Calculated properties

According to r2SCAN, iron osmium boride (FeOsB4) [No. 31] has a calculated E_g of 0.56 eV.

At the r2SCAN+rVV10 level, potassium thallium telluride (KTl4Te3) [No. 140] shows a net magnetization of 0.00 Bohr magnetons per atom.

At the r2SCAN+U level, rubidium cobalt oxide (Rb4Co3O8) [No. 81] shows a V/N of 17.9 Å^3/atom.

At the r2SCAN level, gadolinium niobium iridium antimonide (GdNbIr2Sb2) [No. 122] shows a modulus of elasticity in shear of 67 GPa and a Young's modulus of 174 GPa.

According to r2SCAN+rVV10, ReOCl3 (rhenium oxide trichloride) [No. 136] has a net magnetization of 0.00 Bohr magnetons per atom.

At the r2SCAN+U level, lithium nickel fluoride (Li4Ni3F12) [No. 148] shows a density ρ of 3.82 g/cm³ and an energy above the lowest-energy combination of other phases of 38 meV atom⁻¹.

According to r2SCAN+U, CuCoMnF6 [C2] has a density ρ of 4.56 g/cm³ and an energy above the lowest-energy combination of other phases of 58 meV atom⁻¹.

At the r2SCAN level, NaCaAlF6 [P-6c2] shows a formation energy of -3.79 eV atom⁻¹.

According to HSE06, Ba2PbTiO6 [Amm2] has a calculated E_g of 1.69 eV.

According to r2SCAN+U, strontium manganese fluoride (Sr7Mn3F20) [No. 166] has a net magnetization of 0.00 Bohr magnetons per atom.

According to r2SCAN+rVV10, Rb6(O2)Br4 [C2/c] has a V/N of 33.8 Å^3/atom.

According to r2SCAN, the Mg-Ni-Zn compound MgNiZn2 [No. 225] has a V/N of 13.6 Å^3/atom.

According to derived from a Pourbaix diagram (r2SCAN, with tabulated energies of ions and oxides), PbMo6S8 [R-3] has a maximum Pourbaix decomposition energy per Mo atom at pH 0 from −0.2 to 0.2 V of 0.65 eV.

According to r2SCAN, NaGa2H7 [R-3c] has a V/N of 16.0 Å^3/atom.

According to HSE06, K2SiN2 [No. 72] has a calculated E_g of 3.06 eV.

According to PBE, Nb7C3Te8 [P-3m1] has a net magnetization of 0.00 Bohr magnetons per atom.

According to r2SCAN+U, CrSb3O6 [No. 46] has a density ρ of 5.13 g/cm³ and an energy above the lowest-energy combination of other phases of 107 meV atom⁻¹.

At the r2SCAN level, the Na-In compound NaIn2 [No. 216] shows a density ρ of 4.89 g/cm³, a cohesive energy (E_coh) of 2.11 eV atom⁻¹ and an electronic density of states at the Fermi level N(E_F) of 0.48 per eV per atom.

According to HSE06, Al2O2BrCl [No. 6] has a calculated smallest direct band-gap energy E_g,dir of 4.76 eV.

At the r2SCAN+U level, Co3Al3Cr2O12 [R-3] shows a net magnetization of 0.00 Bohr magnetons per atom.

At the r2SCAN+rVV10 level, ytterbium silver antimonide (YbAgSb) [No. 62] shows a V/N of 23.8 Å^3/atom. Experiment gives it a volume of 24.57 Å³/atom (diffraction).

According to r2SCAN, the Y-Co-Ga compound Y6Co2Ga [No. 71] has a formation energy of -0.22 eV atom⁻¹.

At the HSEsol level, rubidium potassium arsenide (Rb2KAs7) [No. 146] shows a V/N of 36.8 Å^3/atom.

At the PBEsol+DMFT at 600 K with a fixed double counting level, VSb2 [I4/mcm] (double counting: fixed, kelvin: 600) shows a spectral weight on magnetic ions normalised to the total at the poorer edge of the DMFT energy gap, assigned 0 if there is no gap or a broad band sets it of 0.0 %.